ordered Sn0.25Si0.75O2 (space group Pmmm) was studied in rigid-ion Morse (force field), where its volume equals 9.2 Å³ per atom.
Within r²SCAN, Zn2Ba4Sb3P (space group Cm) is found to have a volume of 34.3 Å³ per atom.
Ra3SrSe4 (space group Cmmm) was studied in r²SCAN, where its volume equals 37.8 Å³ per atom.
Within r²SCAN+D3(BJ), Al4HfTiO10 (space group Amm2) is found to have a volume of 10.5 Å³ per atom.
Ag2Ga2STe3 (space group C2) (at 4.5 GPa) was studied in HSE, where its volume equals 26.1 Å³ per atom.
Within r²SCAN+rVV10, W2SrBaO8 (space group I-4m2) is found to have a volume of 17.9 Å³ per atom.
Co2Ba2OSe2F2 (space group I4/mmm) was studied in SevenNet-l3i5 (machine-learned potential), where its volume equals 19.4 Å³ per atom.
Within GFN1-xTB (tight binding), SnGe (space group P-6m2) (-1% uniaxial strain along [0001]) is found to have a volume of 28.2 Å³ per atom.
Within GGA-PBEsol, RhVNb2 (space group P4/mmm) (+4.5% biaxial strain in the (001) plane) is found to have a volume of 16.1 Å³ per atom.
LuScZnIn (space group I4/mmm) (-3% biaxial strain in the (110) plane) was studied in HSE, where its volume equals 21.4 Å³ per atom.
AlGa3PSb3 (space group Cm) (-1% biaxial strain in the (010) plane) was studied in r²SCAN+D4, where its volume equals 25.9 Å³ per atom.
Within OFR2, Ta3Cr (space group P4/mmm) is found to have a volume of 16.2 Å³ per atom.
Within MACE-MPA-0 (machine-learned potential), Ir3Cr (space group Pm-3m) (+2% uniaxial strain along [111]) is found to have a volume of 14.2 Å³ per atom.
CrCaBr5Cl (space group P1) was studied in r²SCAN+rVV10, where its volume equals 27.7 Å³ per atom.
Within r²SCAN, Lu2MgSiO6 (space group I4/m) is found to have a volume of 9.9 Å³ per atom.
Zn3MgCd2O6 (space group P1) was studied in r²SCAN, where its volume equals 13.1 Å³ per atom.
Within BLYP, ordered Sn0.2Ge0.8 (space group R3m) (at 1.5 GPa) is found to have a volume of 27.5 Å³ per atom.
Within GGA-PBEsol, Zn2OS (space group I-42d) (-1.2% biaxial strain in the (100) plane) is found to have a volume of 14.9 Å³ per atom.
Within rigid-ion Morse (force field), CaZn7O8 (space group P3m1) (+2.25% biaxial strain in the (10-10) plane) is found to have a volume of 12.5 Å³ per atom.
HfGe (space group P63/mmc) (started as NiAs type) was studied in r²SCAN, where its volume equals 20.8 Å³ per atom.
Ti2Mg2SrO7 (space group Imm2) (-1% uniaxial strain along [100]) was studied in rigid-ion Morse (force field) (remark: doubtful), where its volume equals 11.2 Å³ per atom.
Within vdW-DF2, ZnSnF6 (space group P312) is found to have a volume of 13.6 Å³ per atom. Experiment gives ZnSnF6 (R-3) a volume of 13.55 Å³/atom (diffraction).
Ga2PN (space group P4/mmm) (+2.4% biaxial strain in the (001) plane) was studied in LAK, where its volume equals 14.1 Å³ per atom.
Within optB88-vdW, Ag2B (space group Pnnm) is found to have a volume of 15.4 Å³ per atom.